Calculated properties

formula; space group; case; method; computed bandgap energy [eV]; expt.
Sn₃CuAu₂ (010); Cmcm; 11.2 Å thick film; HSE; 0.0; -
Ni₆RhW (100); I4/mmm; 7.3 Å thick film; HISS; 0.0; -
La2RuPd; Fm-3m; (110) surface, 5.0 Å film; HSE; 0.0; -
TaTi₂Ge₆ (001); C222; 13.5 Å thick film; rev-vdW-DF2; 0.0; -
CuNiLaSi₂ (100); P4/nmm; 4.1 Å thick film; LDA; 0.0; -
BaCoRhGe2; I-4m2; (100) surface, 8.1 Å film; r²SCAN; 0.0; -
W2MoS4Te2; Cm; -; HSE12s; 1.2; -
copper germanium sulphide (110); Cmc2₁; 11.1 Å thick film; r2SCAN+rVV10; 1.0; bulk Cu2GeS3 (Cc): band gap 1.65 eV (powder, 295 K, quantum-efficiency edge)